DFT results

Task: estimate the r²SCAN result for the (001) surface of thorium dodecaboride (Fm3̄m, No. 225) (film thickness 3.8 Å).
Answer: average distance from each atom to its closest neighbor 1.724 angstrom, slab thickness d between the centres of the outermost atoms 1.983 angstrom and shortest interatomic distance d_min 1.553 angstrom

Task: estimate the GGA-PBE result for the (100) surface of rutile chromium(IV) oxide (film thickness 11.0 Å) (remark: doubtful: it includes the strain energy of another functional's geometry).
Answer: surface energy per unit area 1.03 J/m2

In the lab, PbS (Fm-3m) shows an electron affinity of 4.6 eV (300 K).
Q: What does GGA-PBE give for the (001) surface of B1 lead sulphide (film thickness 9.0 Å)?
A: The electron affinity (EA) is 3.50 eV.

Q: What does GGA-PBEsol give for a (001) film of thorium digermanide (roughly 10 angstroms thick)?
A: The work function φ is 3.57 eV.

Task: estimate the r²SCAN result for ordered W₀.₅Mo₀.₅Al₅ (P312, No. 149).
Answer: density of states within about 0.4 eV of the Fermi energy 0.180 states/eV per atom

Task: estimate the GGA-PBEsol result for a Ni-for-Co substitution (Ni_Co) in lanthanum cobaltate (R3̄c, No. 167) (1/8 substitution).
Answer: total spin moment per cell 8.232 μ_B and highest spin magnetic moment among all atomic sites 1.050 μ_B

Task: estimate the GGA-PBE result for the (110) surface of anatase-type zirconium oxide (film thickness 7.1 Å).
Answer: ionisation energy 5.86 eV

Q: What does PET-OMat-S+D3(BJ) (machine-learned potential) give for InGa2AlS6 (R3)?
A: The mean atomic volume is 18.8 Å3/atom.

Task: estimate the HSE result for tantalum diarsenide (C2/m, No. 12).
Answer: calculated E_gap (HOMO-LUMO) 0.053 eV

As measured, InN (P63mc) has a band gap of 0.7 eV (photoluminescence).
Task: estimate the r2SCAN0 result for wurtzite InN (P63mc).
Answer: calculated energy band gap 1.39 eV

Task: estimate the GFN1-xTB (tight binding) result for As2 Ga6 P3 Sb1 (Pm, No. 6).
Answer: arithmetic mean of the Voigt and Reuss shear moduli 32.38 GPa, Hill-averaged Young's modulus 82.84 GPa, maximum zone-centre vibrational frequency of the computational cell 317.6 1/cm, VRH Poisson's ratio 0.279, H_V (empirical estimate) 4.889 GPa and polycrystalline P-wave velocity 4.832 km/s

Q: What does GGA-PBE give for a (001) film of Hf1 Si6 Ta2 (~13 Å slab cut parallel to the {0001} planes of the hexagonal parent structure)?
A: The work function φ is 4.14 eV.

Task: estimate the r²SCAN result for the neutral Sb vacancy (V_Sb) in Cu1 Mn1 Sb1 (I4̄m2, No. 119) (simulation box of 24 atoms).
Answer: density of states within about 0.4 eV of the Fermi energy 0.244 states/eV per atom, spin polarization ratio near the Fermi energy -1.06 %, total spin moment per cell 0.235 μ_B and highest spin magnetic moment among all atomic sites 4.188 μ_B

Task: estimate the DFT-LDA result for the (110) surface of rock salt strontium monoselenide (Fm3̄m, No. 225) (film thickness 15.4 Å) (remark: doubtful: it includes the strain energy of another functional's geometry).
Answer: surface energy per unit area 0.88 J/m2

Task: estimate the MACE-MPA-0 (machine-learned potential) result for a neutral P vacancy (next to 3 Ca and 6 Li) in LiCaP (P31m) (27-atom cell, from the pure elements).
Answer: E_f 3.76 eV

Task: estimate the r²SCAN result for the (100) surface of Bi1 Li1 Se1 Te1 (Pmn2₁, No. 31) (film thickness 4.4 Å) (remark: doubtful: it includes the strain energy of another functional's geometry).
Answer: surface energy per unit area 0.15 J/m2

Q: What does HSE06@PBE give for the (110) surface of Cl3 K2 Na1 (I4/mmm, No. 139) (film thickness 12.4 Å)?
A: The electron affinity (EA) is 1.20 eV.

Q: What does revPBE give for Hf4TaC5 (I4/m)?
A: The E_f is -0.94 eV per atom.

Q: What does GGA-PBE give for the (112̄0) surface of Cd1 Sn1 Te3 (R3m, No. 160) (film thickness 4.4 Å)?
A: The electron affinity (EA) is 3.95 eV.

Q: What does DFT-LDA give for neutral O at an interstitial site (Oᵢ) in palladium (Fm3̄m, No. 225) (simulation box of 27 atoms) (remark: doubtful)?
A: The density of states within about 0.4 eV of the Fermi energy is 1.484 states/eV per atom.

Task: estimate the GGA-PBEsol result for the (100) surface of C1 Ge3 (P4̄m2, No. 115) (film thickness 12.7 Å).
Answer: surface energy per unit area 0.73 J/m2

Q: What does GGA-PBE give for Li1 Sb1 Se2 (Cm, No. 8) (remark: doubtful: the gap is so narrow that the bands may be crossed or inverted)?
A: The calculated minimum direct band gap is 0.053 eV.

Q: What does GGA-PBE give for the (100) surface of ordered Zr₀.₅Ti₀.₅O₂ (I4̄m2, No. 119) (film thickness 7.8 Å)?
A: The electron affinity (EA) is 3.87 eV.

Q: What does GGA-PBE give for a P-for-C substitution (P_C) in titanium aluminium carbide 312 (P6₃/mmc, No. 194) (doped with 8.33% phosphorus)?
A: The unit cell dimension a is 3.113 angstrom, the unit-cell parameter c is 18.70 angstrom, the average distance from the impurity site to the 6 nearest atoms is 2.316 angstrom and the lattice volume change on a per-atom basis is 2.417 %.